Computed values

Q: What does B3LYP give for rhombohedral BiLaO3 (space group R3c)?
A: The ΔH_f is -2.4 eV/atom.

Task: estimate the r²SCAN result for triclinic WBi14O24 (space group P1).
Answer: ΔH_f -1.4 eV/atom

Task: estimate the r²SCAN+rVV10 result for monoclinic Ba2SiSe2S2 (space group P21/m).
Answer: ΔH_f -1.8 eV/atom

Task: estimate the r²SCAN+rVV10 result for wurtzite-stannite CZTS.
Answer: ΔH_f -0.6 eV/atom
When Cu2ZnSnS4 (I-4) is measured, the formation enthalpy is -468 kJ/mol (at 298 K, by reaction calorimetry from simple sulphides).